DFT results

[HSE06+D3(BJ)] C8H14O4 [P1, #1], biaxially strained by +1% in the (010) plane, cell otherwise fixed (remark: doubtful): electron band mass = 6.32 m_0
[LAK] TaPd [P4/nmm, #129], uniaxial strain ε = +1% along [100]: density of states within about 0.2 eV of the Fermi energy = 0.453 states/eV per atom, ⟨vF⟩ = 5.048 10⁵ m/s
[SevenNet-0 (machine-learned potential)] Sc2ZrNiCu2Ga3 [Imm2, #44]: polycrystalline shear wave velocity = 1.738 km/s, Debye characteristic temperature from elastic data = 231.4 K
[r2SCAN+D3(BJ)-ATM] C13H9BrN2O2S [P21/c]: atomic volume = 11 Å3/atom; vs observed: volume 11.37 Å³/atom (294 K, diffraction)
[PET-OMat-S (machine-learned potential)] CaPb2Te3 [Immm, #71], uniaxial strain ε = +0.5% along [010]: atomic volume = 35 Å3/atom
[TPSSh] Pb5Cd2Se2Te5 [R3m, #160]: computed band gap Eg = 0.7 eV
[MACE-MPA-0 (machine-learned potential)] Pu (plutonium) [Fddd, #70], ε_biax = +1.2% in the (010) plane (remark: without LO-TO splitting): highest-frequency Γ mode without LO–TO splitting = 157 1/cm
[rVV10] Au2ClF3 [C2] (remark: without LO-TO splitting): highest-frequency Γ mode without LO–TO splitting = 440 1/cm
[MACE-MPA-0 (machine-learned potential)] CuGa2PS2 [I-4m2, #119]: formation energy = -0.5 eV per atom
[PBEsol+DMFT] V2TiZr2N5 [R3m, #160]: largest long-lived d-shell local moment in the paramagnetic state = 1.524 μB, maximum short-time (τ = 0) d-shell moment = 2.219 μB, ratio of the quasiparticle effective mass to the band mass = 3.048
[r2SCAN meta-GGA] CrZn3Se4 [P-43m, #215], (110)-layered antiferromagnetic order (remark: doubtful: it includes the strain energy of another functional's geometry): energy relative to the FM-initialized state = 49.94 meV per Cr atom
[DFT (PBEsol)] Ag2MgGeS4 [I-42m]: electron band mass = 0.16 m_0
[DFT-LDA] BClBrI [P2_1/m, #11], ε_biax = +0.5% in the (010) plane: computed band gap Eg = 3.3 eV
[Stillinger-Weber (force field)] Hg6TeS5 [P31m]: bulk elastic modulus = 63 GPa
[LDA+U] BaCoSe2O8 [R-3, #148], 120° magnetic spiral: net spin moment = 0.0 Bohr magnetons per atom
[rev-vdW-DF2] KFeO3 [Pm-3m, #221]: atomic volume = 11 Å3/atom